| compound | space group | case | functional | remark | ω_max(Γ) [1/cm] | experiment |
|---|---|---|---|---|---|---|
| PbSrZr2O6 | Fm-3m | - | PBEsol | without LO-TO splitting | 848 | - |
| AgCo3 | #221 | - | PBE | without LO-TO splitting | 244 | - |
| Ni2PAs | #187 | under biaxial strain of +3% in the (0001) plane | LDA | without LO-TO splitting | 353 | - |
| zinc silicon nitride | #156 | - | optB88-vdW | without LO-TO splitting | 988 | - |
| niobium monoarsenide | #109 | under biaxial strain of -1.2% in the (001) plane | PBE | without LO-TO splitting | 268 | unstrained NbAs (body-centred tetragonal, non-centrosymmetric (C4v), I41md): highest zone-centre phonon 275 cm⁻¹ (single crystal, 300 K, Raman spectroscopy) |
| yttrium monoaluminate | #167 | +1% (0001) biaxial strain, out-of-plane dimension fixed | PBEsol | without LO-TO splitting | 739 | - |
| CsCl-type MgAg | - | under biaxial strain of +0.75% in the (111) plane | vdW-DF-C09 | without LO-TO splitting | 232 | - |
| orthorhombic barium titanium oxide | - | - | rigid-ion Morse (force field) | doubtful; without LO-TO splitting | 643 | highest zone-centre phonon 532 cm⁻¹ (Raman scattering) |
| Mg4SiGe | #123 | [100] axis strained by +3%, remaining dimensions unchanged | PBE | without LO-TO splitting | 322 | - |
| La2Au4AgPb | R-3m | - | MACE-MPA-0 (machine-learned potential) | without LO-TO splitting | 104 | - |
| NaHgAs3O6 | R3 | - | MACE-MPA-0 (machine-learned potential) | without LO-TO splitting | 772 | - |
| In4TeSe2S | #156 | - | r2SCAN+rVV10 | without LO-TO splitting | 253 | - |